Computed values

Experiment gives GaN (P63mc) a formation enthalpy of -37.7 kcal/mol (standard heat of formation extracted from N2 equilibrium pressure curve, equilibrium N2 pressure). According to PBE+D2, hexagonal GaN (space group P63/mmc, no. 194) has a formation energy of -0.17 eV/atom.
According to DFT-PBE, monoclinic ordered Sn0.25Ge0.5Si0.25O2 (space group C2, no. 5) has a mean electron effective mass of 0.55 m_e.
According to DFT-PBE, trigonal GaAl2AsSb2 (space group P3m1, no. 156) (+2% biaxial (11-20) strain at constant perpendicular cell length) has an energy relative to the unstrained cell of 8.118 meV/atom and a mean in-plane stress, positive in tension of 2.300 GPa.
Measurements on BaTiO3 (R3m) find a = 5.656, c = 6.951 Å (rhombohedral, hexagonal axes). Measurements on BaTiO3 (P4mm) find a density of 6.04 g/cm³. At the DFT-PBEsol level, rhombohedral BaTiO3 shows a density of 6.100 g/cm³, a mean distance to the nearest neighbour of 2.062 Å, a lattice constant a of 5.636 Å, a lattice constant c of 6.924 Å and a shortest distance from Ti to another atom of 1.888 Å.
At the DFT-PBEsol level, alpha-GeTe (biaxially strained by -1% in the (0001) plane) shows a lowest optical phonon at the zone centre (negative if imaginary) of 85.03 cm⁻¹.
At the PBE+D3(BJ) level, monoclinic TiMoTe4 (space group P21/m, no. 11) (biaxially strained by -3% in the (001) plane) shows a volume of 24.3 Å³/atom.
According to SevenNet-l3i5 (machine-learned potential), monoclinic Sr4BiNbO8 (space group C2/m, no. 12) has a bulk modulus of 86 GPa.
According to r2SCAN+rVV10, HfZrSnS6 (space group P3m1) (+2.25% biaxial strain in the (0001) plane) has a calculated smallest direct gap of 1.627 eV.
According to vdW-DF-cx, trigonal CdGa2PbO6 (space group P-3m1, no. 164) has a density of states within about 0.2 eV of the Fermi level of 0.280 states/eV per atom.
At the PBE+D3(BJ) level, trigonal GeSSe (space group P3m1, no. 156) shows an elastic constant C44 of 11.24 GPa and a Poisson's ratio (Hill average) of 0.266.
At the DFT-PBE level, orthorhombic Fe3CoPt4Ag4 (space group Pmm2, no. 25) shows a density of 13.10 g/cm³, a mean distance to the nearest neighbour of 2.712 Å, a lattice constant a of 3.870 Å, a lattice constant b of 3.965 Å, a lattice constant c of 11.88 Å and a mean distance from the Ag site to its 12 nearest neighbours of 2.806 Å.
According to DFT-PBE, rhombohedral ZnZrO3 (space group R3c, no. 161) (remark: doubtful) has a hole mass (harmonic mean over directions) of 2.748 m_e.
At the DFT-PBEsol level, orthorhombic Ga3Al3P4As2 (space group Pmm2, no. 25) (under uniaxial strain of +1% in the [010] direction) shows an energy relative to the unstrained cell of 0.783 meV/atom and a uniaxial stress, positive in tension of 1.178 GPa.
According to DFT (LDA), tetragonal Sr2HfSnO6 (space group P4/mmm, no. 123) (pressure: 3 GPa) has a volume of 13.0 Å³/atom.
At the DFT-PBE level, trigonal TaZrN2 (space group P3m1, no. 156) (pressure: 1.5 GPa) shows a volume of 14.1 Å³/atom.
At the DFT-r2SCAN level, trigonal ordered Ta0.5Nb0.5S0.5Se1.5 (space group P3m1, no. 156) (biaxially strained by +1.5% in the (0001) plane) (remark: doubtful) shows a density of states within about 0.4 eV of the Fermi level of 0.668 states/eV per atom.
At the DFT-HSE06 level, trigonal ordered Al0.5In0.5CuO2 (space group P-3m1, no. 164) (same cell size and shape as ScCu2InO4) shows a calculated smallest direct gap of 3.052 eV.
At the DFT-PBE level, orthorhombic Ge2N2O (space group Cmc21, no. 36) (biaxially strained by +1% in the (001) plane) shows a hole mass (harmonic mean over directions) of 1.631 m_e, an energy relative to the unstrained cell of 1.370 meV/atom and a mean in-plane stress, positive in tension of 1.907 GPa.
According to PET-OMat-S (machine-learned potential), tetragonal CuSiP2 (space group I-42d, no. 122) (biaxially strained by -1.2% in the (001) plane) has a volume of 17.9 Å³/atom.
At the MACE-MPA-0 (machine-learned potential) level, cubic ordered Ta3Ge0.5Si0.5 (space group Pm-3, no. 200) shows a shear modulus (Hill average) of 102.5 GPa, a Young's modulus (Hill average) of 269.3 GPa, an elastic constant C11 of 405.0 GPa, an elastic constant C12 of 159.3 GPa, an elastic constant C44 of 90.78 GPa and a Poisson's ratio (Hill average) of 0.314.
At the r2SCAN+rVV10 level, monoclinic GaAl2BN4 (space group Cm, no. 8) (remark: doubtful) shows a hole mass (harmonic mean over directions) of 0.808 m_e.
According to MACE-MPA-0 (machine-learned potential), CoAuAs4 (space group C2/m) (remark: doubtful: it includes the strain energy of another functional's geometry) has a formation energy of 0.14 eV/atom.
Experiment gives ZrMo2O8 (C2/c) a = 11.424, b = 7.93, c = 7.461 Å (single crystal, 293 K, single-crystal X-ray diffraction, on the paper's own axes). Experiment gives unstrained ZrMo2O8 (monoclinic, C2/c) a density of 4.771 g/cm³ (powder, X-ray density, X-ray diffraction). According to DFT-PBE, ZrMo2O8 (space group C2/c) (-1% uniaxial strain along [100]) has a lattice constant a of 11.38 Å, a lattice constant b of 8.153 Å, a lattice constant c of 7.572 Å, a density of 4.591 g/cm³, a mean distance to the nearest neighbour of 1.841 Å and a shortest distance from Zr to its first shell of neighbours of 2.130 Å.
Measurements on unstrained Ni3Si (Pm-3m) find a Young's modulus of 139.3 GPa. At the CHGNet 0.3.0 (machine-learned potential) level, L12 Ni3Si (same cell size and shape as Ni3Ge) shows a shear modulus (Hill average) of 22.51 GPa, a Young's modulus (Hill average) of 64.31 GPa, an elastic constant C11 of 165.2 GPa, an elastic constant C12 of 141.8 GPa, an elastic constant C44 of 34.79 GPa and a Poisson's ratio (Hill average) of 0.428.
According to DFT (LDA), monoclinic ordered CuIn0.75Al0.25O2 (space group P2/m, no. 10) has a mean electron effective mass of 0.47 m_e.
According to DFT-PBE, hexagonal Hf3Al3C5 (space group P63/mmc, no. 194) (biaxially strained by +2% in the (10-10) plane) has a volume of 12.4 Å³/atom.
According to HSE06@PBE, monoclinic ordered Mg0.5Zn0.5Se0.75Te0.25 (space group Cm, no. 8) (same cell size and shape as Mg2Cd2Se3Te) has a calculated band gap of 1.84 eV.
At the LAK level, cubic K2WAgBr6 (space group Fm-3m, no. 225) (pressure: 4 GPa) shows a density of states within about 0.2 eV of the Fermi level of 1.102 states/eV per atom.
According to DFT-PBE, Pd2GeBi (space group Cm) (+1% uniaxial strain along [100]) has a volume of 19.5 Å³/atom.
At the DFT-r2SCAN level, a 2D sheet of ordered Hf0.5Zr0.5SSe (under an in-plane biaxial strain of +2%) shows an energy relative to the unstrained cell of 8.933 meV/atom and a mean in-plane stress, positive in tension of 1.751 N/m.
According to PBE+D3(BJ), rhombohedral ScBN2 (space group R3, no. 146) (same cell size and shape as AlBN2) has a mean distance to the nearest neighbour of 1.588 Å and a mean distance from the Sc site to its 3 nearest neighbours of 2.013 Å.
At the RPBE level, Sc3In2N5 (space group I4/mmm) (remark: doubtful) shows a hole mass (harmonic mean over directions) of 0.393 m_e.